{"compound": "tetragonal KCoO2", "space_group": "I-42d", "observed": "KCoO2 (tetragonal, P4/nmm): density 3.65 g/cm³ (powder, directly measured, not X-ray density)", "method": "r2SCAN+U+rVV10", "density ρ [g cm⁻³]": 3.73, "energy relative to the most stable decomposition products [meV/atom]": 23}
{"compound": "α-tristrontium phosphate", "method": "GW (G0W0 from r2SCAN)", "calculated bandgap [eV]": 8.8}
{"compound": "Ag3PSe4", "space_group": "Pmn21", "method": "r²SCAN", "mean atomic volume [Å3/atom]": 24}
{"compound": "cubic ZrCu4Cd", "space_group": "F-43m", "method": "the RPA on formation and cohesion (on PBEsol's orbitals)", "remark": "from hcp Zr", "formation energy E_f at the RPA level [eV per atom]": -0.19}
{"compound": "Cu2Pd3F10", "space_group": "P21/c", "method": "r2SCANh", "max. atomic moment [Bohr magnetons]": 1.43, "saturation magnetization [T]": 0.12}
{"compound": "orthorhombic CaMn2O4", "space_group": "Fddd", "method": "a study of an altermagnet's splitting in HSE06 (with r2SCAN's k-mesh correction)", "remark": "from a coarse k-mesh", "average altermagnetic spin splitting (HSE06) [eV]": 0.082}
{"compound": "tetragonal Rb2NaPdF6", "space_group": "I4/mmm", "method": "r²SCAN", "remark": "the magnetic order is undecided", "net magnetic moment μ [Bohr magnetons per atom]": 0.0}
{"compound": "rhombohedral La2Ni17", "space_group": "R-3m", "system": "double counting: fixed, kelvin: 600", "method": "PBEsol+DMFT at 600 K with a fixed double counting", "DMFT magnetic-ion character of the band-edge states (lesser of the two edge values, 0 if there is no gap or a broad band defines it) [%]": 0.0}
{"compound": "rhombohedral MgGe(BO3)2", "space_group": "R-3", "system": "gap: HSE06", "method": "the Bethe-Salpeter equation (on r2SCAN's bands)", "lowest singlet exciton binding energy from the Bethe–Salpeter equation [eV]": 0.972, "splitting between the lowest singlet and the lowest bright exciton [meV]": 0.000, "total oscillator strength of the lowest bright exciton [per nm³]": 1.42, "f_osc (first bright exciton, optimal polarization) [per nm³]": 2.1, "exciton singlet–triplet splitting [meV]": 285.6}
{"compound": "tetragonal AgLuF4", "space_group": "I41/amd", "method": "r2SCAN+rVV10", "K0 [GPa]": 104}
{"compound": "hexagonal La3TiBi5", "space_group": "P63/mcm", "observed": "volume 29.26 Å³/atom (293 K, diffraction)", "method": "r²SCAN", "mean atomic volume [Å3/atom]": 30}
{"compound": "tetragonal Ba5Sn3", "space_group": "I4/mcm", "method": "r²SCAN", "heat of formation [eV per atom]": -0.8}